First-principles data

Co3PtN (space group Pm-3m, cubic) / r2SCAN meta-GGA / E_f: -0.04 eV/atom
CaAl3B (space group I4mm) / r2SCAN meta-GGA / magnetic moment per atom: 0.00 μB/atom
RhF3 (space group R-3c, rhombohedral) / r2SCAN meta-GGA / E_f: -1.80 eV/atom [lab value: formation enthalpy = -143.6 kcal/mol, or -1.557 eV/atom (298 K)]
Pb2MgO5 (space group Cmcm, orthorhombic) / a calculation of effective masses (r2SCAN on HSE06's structure, without spin-orbit coupling) / mh* along the lightest direction: 0.72 m_e / hole effective mass in the heaviest direction: 10.28 m_e / splitting between the top two valence bands at the VBM: 0.13 eV / smallest vertical gap to the next band up among states near the conduction band edge: 1.91 eV / minimum splitting between the top two valence bands near the VBM: 0.03 eV / average effective mass of the heavier carrier (r2SCAN): 1.48 m_e
KTlCl2 (space group I4/mmm, tetragonal) / r2SCAN+rVV10 / static dielectric constant κ: 17.1
Li4P2S6 (space group P-31m) / HSE06 hybrid DFT / magnetic moment per atom: 0.00 μB/atom
sulvanite-type Cu3TaTe4 / r2SCAN+rVV10 / magnetic moment per atom: 0.00 μB/atom
KIr2Te2 (space group I4/mmm, tetragonal) / r2SCAN+rVV10 / cell volume per atom: 22.8 A^3/atom
LuScMg3Cd3 (space group Pmm2, orthorhombic) / phonons alone in r2SCAN, at 300 K / mean free path of conduction electrons at 300 K with the r2SCAN meta-GGA: 14.6 nm
LiZn4P3 (space group Cm, monoclinic) / r2SCAN meta-GGA / density ρ: 4.38 g/cm3 / energy above the convex hull of competing phases: 35 meV per atom / E_coh: 2.59 eV/atom
KAlTiO4 (space group P6_3, hexagonal) / GW (G0W0@r2SCAN) / calculated bandgap: 7.72 eV
RbB5C (space group Pm, monoclinic) / an optimally tuned hybrid (PBE-based, with a spin-orbit correction) / calculated energy difference ΔEg between the smallest direct and fundamental band gaps using the optimally tuned (OT) hybrid: 0.02 eV
Ag4CoScO4 (space group P2/m, monoclinic) / r2SCAN meta-GGA / integrated solar absorptance A_sol of an optically flat surface: 64 % / plasmonic figure of merit −ε′/ε″ at 633 nm: 0.00 / reflectance R at λ = 633 nm: 25 % / T_vis (daylight, 10 nm thick film): 57 % / variation of reflectance R with polarisation at 633 nm: 16 points / median-to-maximum ratio of the plasma frequencies along the three principal axes: 0.93
TaNiAs2 (102) surface (space group Pnma, orthorhombic), nonmagnetic calculation / r2SCAN meta-GGA / E_surf: 0.86 J m-2
β-tin-type InSb (space group I-4m2) / r2SCAN meta-GGA / cell volume per atom: 27.6 A^3/atom [lab value: InSb (F-43m): volume = 33.85 Å³/atom (diffraction)]
SrRhCuGe2 (space group I-4m2) / DFT (PBEsol) / E_f: -0.53 eV/atom
TaSbAs (space group C2/m, monoclinic) / r2SCAN meta-GGA / density ρ: 10.31 g/cm3 / E_coh: 4.78 eV/atom / density of states at the Fermi energy: 0.152 per eV per atom
CaB2C4 (space group Amm2, orthorhombic) / HSE06 hybrid DFT / magnetic moment per atom: 0.00 μB/atom
Sn4Sb5Te3 (space group P-3m1, trigonal) / r2SCAN+rVV10, from the optical spectrum / ωp,intra: 3.92 eV
Ca(SCN)2 (space group P-4m2, tetragonal) / r2SCAN, of the electrons alone, at long wavelengths / refraction index: 1.826 / birefringence δ: 0.444
K2NbMo5S6 (space group Pm, monoclinic) / r2SCAN+rVV10 / magnetic moment per atom: 0.00 μB/atom
KTl(CN)4 (space group I4_1/a, tetragonal) / HSE06 hybrid DFT / calculated bandgap: 7.15 eV
NbS2Cl2 (space group C2/c, monoclinic) / r2SCAN+rVV10 / cell volume per atom: 22.2 A^3/atom [lab value: NbS2Cl2 (C2/m): volume = 21.90 Å³/atom (diffraction)]
CuBe4 (space group P-3m1, trigonal) / r2SCAN meta-GGA / calculated bandgap: 0.00 eV
RbCuSe (space group I4_1/amd, tetragonal) / r2SCAN+rVV10 / calculated lowest direct bandgap: 1.85 eV
Pb2OF2 (space group P-4m2, tetragonal) / r2SCAN, of the electrons alone, at long wavelengths / refraction index: 2.140 / birefringence δ: 0.045
Sc3TiS4 (space group Pm-3m) / r2SCAN meta-GGA / density ρ: 3.71 g/cm3 / E_coh: 5.53 eV/atom / density of states at the Fermi energy: 0.381 per eV per atom
RbKO2 (space group C222_1, orthorhombic), temperature: 300 / Boltzmann equation in PET-MAD, on a structure that the potential relaxed and DFT didn't / ratio of coherences' conductivity κC to total lattice thermal conductivity at 300 K (Boltzmann equation, machine-learned force field): 15 % / four-phonon scattering fraction for heat-carrying phonons at 300 K (BTE, MLIP): 15 % / Λ at κ_cum/κL = 0.5 (MLP-based phonon BTE, 300 K): 13.3 nm
KZnH3 (space group R3m, rhombohedral) / r2SCAN meta-GGA / cell volume per atom: 15.3 A^3/atom
Cs2Te (space group Pnma, orthorhombic) / the Wannier-Mott model (on r2SCAN's masses and permittivity) / Wannier exciton Bohr radius aX: 9.1 Å / exciton binding energy Eb (Wannier–Mott model): 0.186 eV
NaAuS2 (space group C2/m, monoclinic) / HSE06 hybrid DFT / calculated bandgap: 1.21 eV
Na2Ni3S4 (space group Fmmm, orthorhombic) / r2SCAN, of the electrons alone, at long wavelengths / refraction index: 2.824 / birefringence δ: 0.447